Computed values

We ran PET-OMat-S (machine-learned potential) on cubic BaZrO3 (ε_[001] = +0.75%, uniaxial) and found that its volume is 15.3 Å^3/atom. In the lab, unstrained BaZrO3 (Pm-3m) shows a volume of 14.73 Å³/atom (diffraction).
When monoclinic ordered Hf0.5Ti0.5Cl4 in P2 is calculated with PET-MAD-S 1.6+D3(BJ) (machine-learned potential), the volume is 26.0 Å^3/atom.
We ran PBEsol on rhombohedral Ba2LaRuO6 in R-3 and found that its volume is 15.4 Å^3/atom. In experiments on Ba2LaRuO6 (P-1), the volume is 15.59 Å³/atom (diffraction).
We ran PBE+D3(BJ) on demicheleite-(Cl) (BiSCl) in Pnma (+3% uniaxial strain along [001]) and found that its volume is 25.5 Å^3/atom. Experimentally, unstrained BiSCl (Pnma) has a volume of 25.79 Å³/atom (diffraction).
When rhombohedral ordered Sc0.4In0.4Ga0.2N in R3m (under biaxial strain of +1% in the (0001) plane) is calculated with PBEsol, the volume is 11.5 Å^3/atom.
We ran PET-OMAD-S (machine-learned potential) on tetragonal ZnCu in P4mm and found that its volume is 12.4 Å^3/atom. Experiment gives ZnCu (Pm-3m) a volume of 12.77 Å³/atom (diffraction).
We ran rev-vdW-DF2 on Ge3Cl8 in P21/c (-1.6% uniaxial strain along [010]) and found that its volume is 24.1 Å^3/atom.
When tetragonal NbP in I41md (ε_[001] = -1.5%, uniaxial) is calculated with optB88-vdW, the volume is 16.2 Å^3/atom.
When B2 NiGa in Pm-3m is calculated with r²SCAN, the volume is 11.9 Å^3/atom. As measured, NiGa (Pm-3m) has a volume of 12.02 Å³/atom (diffraction).
We ran PET-MAD-S 1.6+D3(BJ) (machine-learned potential) on CuGaW2O8 in P2 (+1.5% biaxial strain in the (001) plane) and found that its volume is 10.8 Å^3/atom.
When tetragonal ScBiO2Se in I4mm is calculated with revPBE, the volume is 17.7 Å^3/atom.
We ran CHGNet 0.3.0+D3(BJ) (machine-learned potential) on rhombohedral GdOF in R-3m and found that its volume is 13.9 Å^3/atom.
When ZrSe2 in P42/nmc is calculated with PBEsol, the volume is 23.3 Å^3/atom.
When CSi3 in P3m1 (-0.5% biaxial strain in the (0001) plane) is calculated with Tersoff (force field), the volume is 14.3 Å^3/atom.
When trigonal ordered Ga0.5Al0.5P in P3m1 (ε_[1-100] = -1%, uniaxial) is calculated with r²SCAN, the volume is 20.3 Å^3/atom.
When monoclinic ordered PtGe0.375Si0.625 in Pm is calculated with PBE, the volume is 15.9 Å^3/atom.
When orthorhombic ordered Ge0.375Si0.625 in Cmm2 is calculated with Tersoff (force field), the volume is 21.0 Å^3/atom.
When hexagonal BP in P63/mmc is calculated with GFN1-xTB (tight binding), the volume is 15.7 Å^3/atom. Measurements on BP (F-43m) find a volume of 11.68 Å³/atom (diffraction).
When Li4CoCuIn2 in R3m (+1.5% biaxial strain in the (11-20) plane) is calculated with PBEsol, the volume is 15.0 Å^3/atom.
When cubic NiCo3 in Pm-3m is calculated with LDA, the volume is 10.0 Å^3/atom.
We ran MACE-MPA-0+D3(BJ) (machine-learned potential) on BaCaHf2O6 in P4/mmm and found that its volume is 14.1 Å^3/atom.
When orthorhombic ordered Ta0.2Nb0.8N in Amm2 (under biaxial strain of +0.75% in the (001) plane) is calculated with r²SCAN, the volume is 11.0 Å^3/atom.
We ran PBEsol on La4Y2O9 in C2/m and found that its volume is 15.0 Å^3/atom.
We ran PBEsol on orthorhombic CaFe2O4 in Cmcm (ε_[001] = -2%, uniaxial) and found that its volume is 10.0 Å^3/atom.
When orthorhombic ordered Zr0.25Ti0.75Si in Cmc21 (under biaxial strain of +3% in the (100) plane) is calculated with PET-OMat-S (machine-learned potential), the volume is 16.3 Å^3/atom.
We ran PBE on beta-Sn and found that its volume is 28.4 Å^3/atom. In the lab, it shows a volume of 27.05 Å³/atom (diffraction).
When FeCo3PdNi3 in P-4m2 (-1.2% uniaxial strain along [001]) is calculated with PBEsol, the volume is 11.0 Å^3/atom.
We ran PET-OMat-S (machine-learned potential) on half-Heusler CdCuSb and found that its volume is 21.5 Å^3/atom.
We ran PBE on rock-salt YAs and found that its volume is 24.8 Å^3/atom. In the lab, it shows a volume of 24.21 Å³/atom (diffraction).
When hexagonal CaCdZn10 in P6/mmm is calculated with LDA, the volume is 15.0 Å^3/atom.
When rhombohedral K5CuSb2 in R-3m (under biaxial strain of -1.2% in the (0001) plane) is calculated with PBEsol, the volume is 34.1 Å^3/atom.
We ran PET-OMat-S (machine-learned potential) on monoclinic Al3BP4 in Cm and found that its volume is 18.4 Å^3/atom.